r2SCAN gives BeCuP (P4/nmm) a volume of 12.2 Å³ per atom. r2SCAN gives AgCaSb (P63mc) a volume of 25.0 Å³ per atom. Experiment gives AgCaSb (Pnma) a volume of 24.75 Å³/atom (diffraction).